r²SCAN predicts that orthorhombic Ni1 Si3 Zr1 [Cmmm, No. 65] (at 6 GPa) has a V/N of 14 Å³/atom. r²SCAN gives MgHg3S2Se2 [R3m] a V/N of 27 Å³/atom. PET-MAD-S 1.6 (machine-learned potential) gives tetragonal Au1 V8 [I4/mmm, No. 139] a V/N of 14 Å³/atom. N12 predicts that cubic Ga1 Li2 Rh1 [F$\bar{4}$3m, No. 216] (+2.4% biaxial strain in the (001) plane) has a V/N of 13 Å³/atom. As measured, unstrained Ga1 Li2 Rh1 (F-43m) has a volume of 13.72 Å³/atom (diffraction). GGA-PBEsol predicts that tetragonal Ba1 H1 Se2 V1 [P4/mmm, No. 123] (remark: not the ground state) has a V/N of 20 Å³/atom. MACE-MPA-0 (machine-learned potential) predicts that triclinic As2 Cd1 Co1 Mg1 O8 [P1, No. 1] (+1.6% biaxial strain in the (001) plane) has a V/N of 14 Å³/atom. SevenNet-0 (machine-learned potential) gives tetragonal Al1 Mg1 Sc1 Te4 [I$\bar{4}$, No. 82] (-0.5% uniaxial strain along [110]) a V/N of 35 Å³/atom. r²SCAN gives monoclinic Ag1 Cd2 In1 Se4 [Cm, No. 8] a V/N of 29 Å³/atom. PET-MAD-S 1.6+D3(BJ) (machine-learned potential) gives monoclinic As4 B1 Cs6 Ga1 [C2, No. 5] a V/N of 41 Å³/atom. SevenNet-0 (machine-learned potential) predicts that rhombohedral Au1 Bi1 S2 [R$\bar{3}$m, No. 166] has a V/N of 22 Å³/atom. r²SCAN gives NbPt3 [Pmmn] (-1% biaxial strain in the (100) plane) a V/N of 15 Å³/atom. In experiments on unstrained NbPt3 (P21/m), the volume is 15.35 Å³/atom (diffraction). GGA-PBEsol predicts that trigonal Ag2 Rb1 Te2 Tl1 [P$\bar{3}$m1, No. 164] (P-3m1 order with 62% unlike pairs) has a V/N of 31 Å³/atom. MACE-MPA-0 (machine-learned potential) gives monoclinic Ga1 O4 Os1 [P2$_1$/c, No. 14] a V/N of 11 Å³/atom. r²SCAN predicts that trigonal Al3 In3 N5 Sb1 [P3m1, No. 156] has a V/N of 15 Å³/atom. GAM predicts that monoclinic Co2 Ge1 Si1 Ti2 [P2$_1$/m, No. 11] (at 8 GPa) has a V/N of 12 Å³/atom. PET-OMat-S+D3(BJ) (machine-learned potential) predicts that trigonal In2 Mg2 S3 Te2 [P$\bar{3}$m1, No. 164] has a V/N of 26 Å³/atom. SevenNet-l3i5 (machine-learned potential) gives rhombohedral Al1 Mg2 O8 Sc3 [R$\bar{3}$m, No. 166] a V/N of 12 Å³/atom. GGA-PBEsol predicts that monoclinic Sb1 Sc4 Te3 [P2/c, No. 13] has a V/N of 25 Å³/atom. vdW-DF2 predicts that SrCa2TeN4 [Pmn21] has a V/N of 20 Å³/atom. PET-OMAD-S (machine-learned potential) predicts that hexagonal InGaO3 [P63/mmc] has a V/N of 12 Å³/atom. Experiment gives it a volume of 11.42 Å³/atom (diffraction). r²SCAN gives Ta3W2CN4 [P3m1] a V/N of 11 Å³/atom. rVV10 predicts that Ti2Se3 [R-3m] has a V/N of 21 Å³/atom. GGA-PBEsol gives monoclinic Ge4 Ru3 [C2/m, No. 12] a V/N of 16 Å³/atom. HSE06+D3 predicts that triclinic C$_8$H$_9$NTe [P$\bar{1}$, No. 2] has a V/N of 11 Å³/atom.